Computed values

[DFT (r2SCAN)] Cs2FeInF6 (Fm-3m): volumetric mass density = 4.76 g/cm3, cohesive energy = 4.04 eV/atom
[r2SCAN+rVV10] LiNbO3-type MnSnO3: maximal altermagnetic spin-splitting energy = 0.11 eV, energy gain of the most stable altermagnetic configuration over the lowest non-altermagnetic one = 8.2 meV per magnetic atom
[r2SCAN+U] TbCrO4 (P21/c): volumetric mass density = 6.19 g/cm3, energy relative to competing phases = 53 meV per atom
[DFT (r2SCAN)] CaMgAgCd (F-43m): magnetic moment = 0.00 Bohr magnetons per atom
[DFT (r2SCAN)] Fe2Co4B3 (I4/mcm): magnetic moment = 1.13 Bohr magnetons per atom
[r2SCAN+U] KTi(SO4)2·H2O (P21/m): formation enthalpy = -1.92 eV/atom
[hybrid DFT (HSE06)] alpha-TeI: calculated E_gap = 1.43 eV [observed: optical gap = 1.0 eV (α, powder, diffuse reflectance)]
[DFT (r2SCAN)] NiGa3 (Cmmm): formation enthalpy = -0.23 eV/atom
[r2SCAN+rVV10] Bi2Th3O7Te2 (P-3m1): formation enthalpy = -2.91 eV/atom
[hybrid DFT (HSE06)] KSc(CO3)2 (R-3): volume per atom = 13.1 A^3/atom
[DFT (r2SCAN)] HfAu2 (I4/mmm): largest site-resolved magnetic moment = 0.09 Bohr magnetons, magnetic polarization J = 0.04 T, Fermi-level spin polarization magnitude = 27 %, lowest energy among non-FM spin configurations, referenced to FM = 4 meV per magnetic atom
[DFT (r2SCAN)] CaBeSiO4 (P1): calculated E_gap = 6.00 eV
[DFT (r2SCAN)] TiNiGa (P63/mmc): volume per atom = 13.7 A^3/atom [observed: TiNiGa (P-62m): volume = 14.08 Å³/atom (diffraction)]
[DFT (r2SCAN)] Yb2Al4O (P-6m2): volumetric mass density = 5.91 g/cm3, energy relative to competing phases = 155 meV per atom, cohesive energy = 4.07 eV/atom, D(E_F) = 0.38 per eV per atom
[r2SCAN+rVV10] Ag2Fe2Cr3O13 (C2): largest site-resolved magnetic moment = 3.50 Bohr magnetons, magnetic polarization J = 0.00 T, lowest energy among non-FM spin configurations, referenced to FM = -253 meV per magnetic atom
[DFT (r2SCAN)] LaIr3PbB (P6/mmm): formation enthalpy = -0.51 eV/atom
[DFT (r2SCAN)] Nb5Al4C5N4 (R3m): magnetic moment = 0.00 Bohr magnetons per atom
[r2SCAN+D4] RhO(OH) (Pmn21): volumetric mass density = 6.92 g/cm3
[r2SCAN+D3] NaOH (I41md): volume per atom = 9.2 A^3/atom [observed: NaOH (P21/m): volume = 10.98 Å³/atom (diffraction)]
[DFT (r2SCAN)] Li4CuHgO4 (Pmm2): volume per atom = 11.3 A^3/atom
[DFT-PBE] Ag2O (P3121): volumetric mass density = 8.66 g/cm3, energy relative to competing phases = 101 meV per atom, cohesive energy = 2.71 eV/atom, D(E_F) = 0.27 per eV per atom [observed: Ag2O (cubic, Pn-3m): density = 7.22 g/cm³ (298 K), cohesive energy = 2.9219 eV per atom (0 K)]
[r2SCAN+rVV10] YBiTeS2 (R3m): volume per atom = 28.0 A^3/atom
[r2SCAN+rVV10] Sr(OH)F (Cm): calculated minimum vertical gap between the valence and conduction bands = 5.87 eV
[r2SCAN+rVV10] Rb2Na3IO6 (C2/m): volume per atom = 14.8 A^3/atom
[HSEsol] Cs2PbI2Cl2 (I4/mmm): volume per atom = 42.7 A^3/atom
[r2SCAN+U] Li2Fe3Mo3O8 (C2/m): formation enthalpy = -1.63 eV/atom
[r2SCAN+D4] ZrNbI4Br (P-1): volumetric mass density = 5.47 g/cm3, energy relative to competing phases = 16 meV per atom
[r2SCAN+rVV10] Ta5C3Sb (P-3m1): magnetic moment = 0.00 Bohr magnetons per atom
[hybrid DFT (HSE06)] Lu(OH)Cl2 (P21/m): calculated E_gap = 6.22 eV
[r2SCAN+rVV10] K2ReI6 (P21/c): formation enthalpy = -0.80 eV/atom
[DFT-PBE] SrCu2O4 (I41/a): formation enthalpy = -1.27 eV/atom
[DFT (r2SCAN)] SrMnRuAs2 (P4/nmm): largest site-resolved magnetic moment = 3.90 Bohr magnetons, magnetic polarization J = 0.00 T, Fermi-level spin polarization magnitude = 0.0 %, lowest energy among non-FM spin configurations, referenced to FM = -395 meV per magnetic atom